DFT results

PET-OMAD-S (machine-learned potential) predicts that In3As2Sb (P3m1) has an average volume per atom of 30 Å³/atom.
AM05 gives Cd2AsF (No. 187) an average volume per atom of 23 Å³/atom.
SevenNet-l3i5 (machine-learned potential) predicts that Nb2O5 (I4/mmm) has an average volume per atom of 20 Å³/atom. In the lab, Nb2O5 (C2/c) shows a volume of 11.91 Å³/atom (diffraction).
PET-OMAD-S (machine-learned potential) predicts that Y3Sc2InN6 (No. 156) has an average volume per atom of 13 Å³/atom.
DFT-PBEsol gives HfZrTiN3 (No. 156) (ε_biax = -3% in the (0001) plane) an average volume per atom of 10 Å³/atom.
DFT-PBE gives NaRb3H4 (No. 47) (Pmmm-ordered) an average volume per atom of 24 Å³/atom.
DFT-PBE predicts that CsKO (No. 216) (ε_biax = +1.6% in the (111) plane) has an average volume per atom of 27 Å³/atom.
Stillinger-Weber (force field) predicts that Cd4Zn4STe7 (Cm) (-1% biaxial strain in the (100) plane) has an average volume per atom of 29 Å³/atom.
MACE-MPA-0 (machine-learned potential) gives Pb2TiSnO6 (P4mm) (+3.6% biaxial strain in the (110) plane) an average volume per atom of 14 Å³/atom.
DFT (LDA) gives HfZrO4 (No. 115) an average volume per atom of 11 Å³/atom.
DFT (LDA) gives InGa2AlSb4 (No. 25) (ε_biax = -2.4% in the (001) plane) an average volume per atom of 29 Å³/atom.
PET-MAD-S 1.6 (machine-learned potential) gives BiCuSeO (P4/nmm) (-1.6% uniaxial strain along [100]) an average volume per atom of 17 Å³/atom.